{"formula": "CrHoO6Te", "sg": "P-31c", "xc": "r2SCAN+U", "average volume per atom [Å³/atom]": 12.1}
{"formula": "Cl4MoNa2", "sg": "P4/mcc", "xc": "r2SCAN+U+rVV10", "average volume per atom [Å³/atom]": 25.3}
{"formula": "As2Mn2Te3Zn4", "sg": "I-4m2", "xc": "r²SCAN", "average volume per atom [Å³/atom]": 24.7}
{"formula": "tetragonal CoSe", "sg": "P4/nmm", "xc": "r2SCAN+rVV10", "average volume per atom [Å³/atom]": 18.4, "experiment": "CoSe (P63/mmc): volume 15.12 Å³/atom (diffraction)"}
{"formula": "K3LuI6", "sg": "C2", "xc": "r2SCAN+rVV10", "average volume per atom [Å³/atom]": 46.1}
{"formula": "Bi5Ni5Sb3Th6", "sg": "P1", "xc": "r²SCAN", "average volume per atom [Å³/atom]": 24.1}
{"formula": "Li2CrN2", "sg": "Pna21", "xc": "r²SCAN", "average volume per atom [Å³/atom]": 9.9}
{"formula": "B2C2Mo3Ru2", "sg": "R3m", "xc": "r²SCAN", "average volume per atom [Å³/atom]": 10.9}
{"formula": "Ca2MgS3", "sg": "P-3m1", "xc": "r2SCAN+rVV10", "average volume per atom [Å³/atom]": 21.0}
{"formula": "RbTbSe2", "sg": "R-3m", "xc": "GGA-PBE", "average volume per atom [Å³/atom]": 31.4, "experiment": "volume 30.37 Å³/atom (153 K, diffraction)"}
{"formula": "BaCuLaTe3", "sg": "Cmcm", "xc": "GGA-PBE", "average volume per atom [Å³/atom]": 34.0, "experiment": "BaCuLaTe3 (Pnma): volume 32.60 Å³/atom (diffraction)"}
{"formula": "Li4N2Sr", "sg": "I4_1/amd", "xc": "r²SCAN", "average volume per atom [Å³/atom]": 13.8}
{"formula": "Br4Cs4ITl", "sg": "P-1", "xc": "GGA-PBE", "average volume per atom [Å³/atom]": 49.8}
{"formula": "CsMg4Sb3", "sg": "P4/mmm", "xc": "GGA-PBE", "average volume per atom [Å³/atom]": 32.9}
{"formula": "BBe2F2HO3", "sg": "R32", "xc": "r²SCAN", "average volume per atom [Å³/atom]": 12.2}
{"formula": "Br3HgTl", "sg": "Cmcm", "xc": "r2SCAN+rVV10", "average volume per atom [Å³/atom]": 30.0}